Se4 Ti1 Zr1 (#115), at 2 GPa by PBE+D3(BJ) -> calculated E_g 0.00 eV
Au1 Sn2 (#225) by GGA-PBEsol -> atomic volume 24.8 Å3/atom; vs experiment: Au1 Sn2 (Pbca): volume 23.88 Å³/atom (diffraction)